Calculated properties

Compound & Space group & Case & observed & Theory & Remark & Result \\
\hline
hexagonal RaHfS$_{3}$ & P6$_{3}$/mmc & - & - & r²SCAN with independent particles and HSE06's gap, where absorption reaches 1 per μm & - & photon energy at which the absorption coefficient reaches 1 μm⁻¹ 1.20 eV \\
triclinic ordered Rb$_{3.5}$Na$_{0.5}$ZnO$_{3}$ & P-1 & - & - & r²SCAN+rVV10 with independent particles and HSE06's gap, where absorption reaches 1 per μm & by direct transitions alone, 0.06 eV above the indirect gap & photon energy at which the absorption coefficient reaches 1 μm⁻¹ 3.24 eV \\
orthorhombic NaCuS & Cmcm & - & - & r²SCAN+rVV10 with independent particles and HSE06's gap, where absorption reaches 1 per μm & by direct transitions alone, 0.28 eV above the indirect gap & photon energy at which the absorption coefficient reaches 1 μm⁻¹ 2.14 eV \\
BaGaSiH & P3m1 & - & - & r²SCAN with independent particles and r²SCAN's gap, where absorption reaches 1 per μm & by direct transitions alone, 0.51 eV above the indirect gap & photon energy at which the absorption coefficient reaches 1 μm⁻¹ 1.28 eV \\
PTeBr9 & Ima2 & - & - & an independent-particle absorption spectrum (r²SCAN+D4, shifted to HSE06's gap) & by direct transitions alone, 0.21 eV above the indirect gap & photon energy at which the absorption coefficient reaches 1 μm⁻¹ 2.35 eV \\
monoclinic K$_{2}$Mg$_{2}$TeO$_{6}$ & C2/m & - & - & r²SCAN with independent particles and HSE06's gap, where absorption reaches 1 per μm & by direct transitions alone, 0.58 eV above the indirect gap & photon energy at which the absorption coefficient reaches 1 μm⁻¹ 5.55 eV \\
rhombohedral ScCl$_{3}$ & R-3 & - & - & r²SCAN+rVV10 with independent particles and HSE06's gap, where absorption reaches 1 per μm & by direct transitions alone, 0.20 eV above the indirect gap & photon energy at which the absorption coefficient reaches 1 μm⁻¹ 5.37 eV \\
cubic Cs$_{2}$Sn$_{2}$S$_{5}$ & P-43m & - & - & r²SCAN+rVV10 with independent particles and HSE06's gap, where absorption reaches 1 per μm & - & photon energy at which the absorption coefficient reaches 1 μm⁻¹ 3.34 eV \\
Ca2CuZn2P3 & P63/mmc & - & - & r²SCAN+rVV10 with independent particles and HSE06's gap, where absorption reaches 1 per μm & by direct transitions alone, 1.45 eV above the indirect gap & photon energy at which the absorption coefficient reaches 1 μm⁻¹ 2.33 eV \\
Nb3TeCl7 & P-3m1 & - & - & r²SCAN+rVV10 with independent particles and HSE06's gap, where absorption reaches 1 per μm & - & photon energy at which the absorption coefficient reaches 1 μm⁻¹ 1.59 eV \\
rhombohedral CaLa$_{2}$GeCl$_{4}$ & R-3m & - & - & r²SCAN+rVV10 with independent particles and G0W0's gap, where absorption reaches 1 per μm & by direct transitions alone, 0.17 eV above the indirect gap & photon energy at which the absorption coefficient reaches 1 μm⁻¹ 0.87 eV \\
PdInGaTe4 & I-4 & gap: own, wavelength: 589, thickness: 500 & - & r²SCAN+rVV10 with independent particles and r²SCAN+rVV10's gap, where absorption reaches 1 per μm & by direct transitions alone, 0.27 eV above the indirect gap & photon energy at which the absorption coefficient reaches 1 μm⁻¹ 1.37 eV \\
triclinic NaNbBr$_{2}$Cl$_{6}$ & P-1 & gap: HSE06, wavelength: 633, thickness: 500 & - & r²SCAN with independent particles and HSE06's gap, where absorption reaches 1 per μm & - & photon energy at which the absorption coefficient reaches 1 μm⁻¹ 2.60 eV \\
defect stannite CdIn$_{2}$Te$_{4}$ & - & - & - & r²SCAN+rVV10 with independent particles and r²SCAN+rVV10's gap, where absorption reaches 1 per μm & - & photon energy at which the absorption coefficient reaches 1 μm⁻¹ 1.17 eV \\
cubic LiNbF$_{6}$ & Fm-3m & gap: own, wavelength: 589, thickness: 500 & - & r²SCAN with independent particles and r²SCAN's gap, where absorption reaches 1 per μm & - & photon energy at which the absorption coefficient reaches 1 μm⁻¹ 6.02 eV \\
orthorhombic As$_{2}$O$_{5}$ & - & gap: G0W0, wavelength: 230, thickness: 500 & - & r²SCAN with independent particles and G0W0's gap, where absorption reaches 1 per μm & 0.86 eV above the gap & photon energy at which the absorption coefficient reaches 1 μm⁻¹ 5.55 eV \\
tetragonal LiPN$_{2}$ & I-42d & - & - & r²SCAN with independent particles and HSE06's gap, where absorption reaches 1 per μm & by direct transitions alone, 1.10 eV above the indirect gap & photon energy at which the absorption coefficient reaches 1 μm⁻¹ 6.24 eV \\
hexagonal Ca$_{2}$CuPBr$_{2}$ & P6$_{3}$/mmc & - & - & r²SCAN+rVV10 with independent particles and HSE06's gap, where absorption reaches 1 per μm & by direct transitions alone, 0.72 eV above the indirect gap & photon energy at which the absorption coefficient reaches 1 μm⁻¹ 2.53 eV \\
KBO2 & R-3c & gap: HSE06, wavelength: 589, thickness: 500 & - & r²SCAN+rVV10 with independent particles and HSE06's gap, where absorption reaches 1 per μm & 0.74 eV above the gap & photon energy at which the absorption coefficient reaches 1 μm⁻¹ 6.86 eV \\
rhombohedral InSnF$_{3}$ & R3m & - & - & r²SCAN with independent particles and HSE06's gap, where absorption reaches 1 per μm & by direct transitions alone, 0.36 eV above the indirect gap & photon energy at which the absorption coefficient reaches 1 μm⁻¹ 2.25 eV \\
monoclinic SbSI & C2/m & - & - & r²SCAN+rVV10 with independent particles and r²SCAN+rVV10's gap, where absorption reaches 1 per μm & by direct transitions alone, 0.22 eV above the indirect gap & photon energy at which the absorption coefficient reaches 1 μm⁻¹ 1.81 eV \\
monoclinic CuMgBO$_{3}$ & P2$_{1}$/m & - & - & r²SCAN+rVV10 with independent particles and HSE06's gap, where absorption reaches 1 per μm & 0.62 eV above the gap & photon energy at which the absorption coefficient reaches 1 μm⁻¹ 3.25 eV \\
α-GeS & - & - & electronic permittivity 14.8 (along c), refractive index 3.267 (at 589 nm) & an independent-particle absorption spectrum (r²SCAN+D4, shifted to HSE06's gap) & - & photon energy at which the absorption coefficient reaches 1 μm⁻¹ 2.42 eV; ε$_{∞}$ (IPA) 10.00; independent-particle birefringence Δn in the long-wavelength limit 0.056; independent-particle refractive index in the long-wavelength limit 3.16; computed absorption onset relative to the band gap 0.71 eV \\
orthorhombic TlCuThTe$_{3}$ & Cmcm & gap: HSE06, wavelength: 589, thickness: 500 & - & r²SCAN+rVV10 with independent particles and HSE06's gap, where absorption reaches 1 per μm & by direct transitions alone, 0.31 eV above the indirect gap & photon energy at which the absorption coefficient reaches 1 μm⁻¹ 1.89 eV \\